PET-MAD-S 1.6 (machine-learned potential) gives NiAs-type niobium(II) sulfide (uniaxial strain ε = -1.5% along [1-100]) a mean atomic volume of 15.6 Å^3/atom. As measured, unstrained NbS (P63/mmc) has a volume of 15.42 Å³/atom (diffraction).
DFT (PBEsol) gives NiRu2Nb (P4/mmm) (-3.6% (100) biaxial strain) a mean atomic volume of 13.0 Å^3/atom.
PET-OMat-S (machine-learned potential) predicts that OsTeSe (P2/m) has a compression modulus of 126 GPa.
HSE12+SOC gives C4H12Br6O4Ta2 (P-1) (P = 1.5 GPa) a calculated smallest valence-to-conduction band gap at the same k-point of 3.917 eV.
HLE17 predicts that In2Ga2STe3 (P3m1) has an electron effective mass of 0.16 mₑ.
DFT (r2SCAN) gives cubic perovskite VBaO3 a mean atomic volume of 12.2 Å^3/atom.
DFT (r2SCAN) gives MgSnSi2O7 (C2) (remark: doubtful) a hole conductivity effective mass (directional harmonic mean) of 2.510 mₑ.
LDA (VWN) gives magnesium telluride (P-3m1) a hole conductivity effective mass (directional harmonic mean) of 0.359 mₑ.
hybrid DFT (HSE06) predicts that CoIr2W (I4/mmm) has a magnetic moment per atom of 0.56 Bohr magnetons per atom.
TPSSh predicts that Zn2Cd3MgS6 (Cm) has a calculated E_g of 2.47 eV.
DFT (r2SCAN) predicts that Ag2Lu (P6/mmm) has a mass density of 10.37 g cm⁻³, a mean distance to the closest neighbouring atom of 2.857 Å, an a of 4.681 Å, a c-axis length of 3.297 Å and an average of the 3 shortest interatomic distances from the Ag site of 2.703 Å.
MACE-MPA-0 (machine-learned potential) gives Au4AgBa2Sb3 (P-4m2) (uniaxial strain ε = +1.5% along [110]) a mean atomic volume of 26.9 Å^3/atom.
sX-LDA predicts that silver(I) phosphate (P-43n) (uniaxial strain ε = +0.8% along [001]) has a calculated smallest valence-to-conduction band gap at the same k-point of 1.975 eV and an optical transition energy (median) of 10.15 eV.
DFT (PBEsol) predicts that ordered CdGe0.5Si0.5N2 (I-4) has a calculated smallest valence-to-conduction band gap at the same k-point of 1.650 eV.
MACE-MPA-0 (machine-learned potential) gives InNi2Co2U (Imm2) a minimum optical phonon frequency ω_min at the Γ point (imaginary modes negative) of 30.54 cm^-1.
DFT (PBEsol) gives VCsN2 (Fd-3m) an a of 8.288 Å, a mass density of 4.944 g cm⁻³ and a mean distance to the closest neighbouring atom of 2.205 Å.
MACE-MPA-0 (machine-learned potential) gives RuPd3Co4 (Immm) (remark: without LO-TO splitting) a top zone-centre optical mode of 205 cm^-1.
PET-OMat-S (machine-learned potential) gives GaPdNb6 (Pm-3) a mean atomic volume of 17.6 Å^3/atom.
hybrid DFT (HSE06) gives Mg2GeTe4 (I-42m) (on the lattice of Mg2SiTe4) a calculated smallest valence-to-conduction band gap at the same k-point of 2.235 eV, a G_VRH of 9.63 GPa, a Young's modulus (Voigt–Reuss–Hill average) of 25.52 GPa, an elastic modulus C11 of 37.63 GPa, an elastic modulus C12 of 14.13 GPa and an elastic modulus C13 of 22.14 GPa.
DFT (PBEsol) gives Pb4ZnSeTe4 (I4/mmm) (remark: doubtful: the gap is so narrow that the bands may be inverted) an electron effective mass of 0.21 mₑ.
DFT (r2SCAN) gives copper metagermanate (R3c) a density of electronic states g(E) within roughly 0.2 eV on either side of the Fermi level of 0.419 states/eV per atom, a degree of spin polarisation around E_F of -100 % and a maximum local spin moment of 0.645 μ_B.
r²SCAN+SOC predicts that PbZrO3 (Amm2) (-0.75% uniaxial strain along [001]) has an electron effective mass of 0.39 mₑ.
DFT (PBEsol) predicts that NiMnCo2Fe6 (I4mm) (I4mm site ordering, fraction of unlike pairs = 57%) has a calculated E_g of 0.00 eV.
hybrid DFT (HSE06) gives Y2Ag2Ga3 (C2/m) a formation energy from the elements of -0.50 eV/atom.